formula & symmetry & system & method & remark & result & observed \\
\hline
InGe2SbS5 & - & freestanding sheet, +3.6% biaxial strain in its plane & DFT (PBE) & doubtful & E_vac − E_CBM 5.15 eV & - \\
B1 aluminum nitride & - & - & MEAM (force field) & - & volume 8.6 Å³ per atom & AlN (P63mc): volume = 10.43 Å³/atom (diffraction) \\
SnSi3C2Ge2 & Cmm2 & at 5 GPa & PET-OMat-S (machine-learned potential) & - & volume 15.9 Å³ per atom & - \\
fcc cobalt & - & - & CHGNet 0.3.0 (machine-learned potential) & - & bulk modulus 121 GPa & bulk modulus = 187 GPa (fcc) \\
platinum diselenide & - & freestanding sheet, -1.5% biaxial strain in its plane & DFT (PBEsol) & - & mean nearest-neighbour (NN) spacing 2.490 angstrom; thickness between the outermost atoms 2.664 angstrom; minimum first-shell coordination distance d_min of Pt 2.490 angstrom; largest Pt–ligand distance in the first coordination shell 2.490 angstrom & - \\
NbCo2Cu & P3m1 & - & DFT (PBEsol) & - & formation energy 0.23 eV/atom & - \\
Fe7Ni & C2/m & +2% biaxial strain in the (001) plane & DFT-LDA & - & net magnetization 1.89 μ_B/atom & - \\
hexagonal-diamond germanium & P63/mmc & - & DFT (PBEsol) & - & bulk modulus 66 GPa & Ge (Fd-3m): bulk modulus = 77.2 GPa (isothermal) \\
hcp lutetium & - & - & SCAN & - & volume 27.9 Å³ per atom & volume = 29.69 Å³/atom (diffraction) \\
SrHfO3 & Imma & - & PBE0@PBE & - & calculated energy gap 6.49 eV & SrHfO3 (cubic perovskite, Pm-3m): band gap = 6.1 eV \\
HfO2 & P42/nmc & - & DFT-LDA & - & lattice parameter a 3.527 angstrom; c-axis lattice parameter 5.075 angstrom; density ρ 11.07 g/cm^3; mean nearest-neighbour (NN) spacing 2.051 angstrom; minimum first-shell coordination distance d_min of O 2.051 angstrom; largest O–ligand distance in the first coordination shell 2.537 angstrom & HfO2 (phase not stated): density = 10.2 g/cm³ \\
PbSiGe2 & R3m & +1.6% uniaxial strain along [0001] & DFT (PBEsol) & - & N(E) within ~0.2 eV of E_F 0.166 states/eV per atom; mean carrier speed at the Fermi energy 6.365 10⁵ m/s; energy difference ΔE with respect to the unstrained lattice 1.852 meV/atom; stress along the uniaxial loading direction (positive for tension) 1.336 GPa & - \\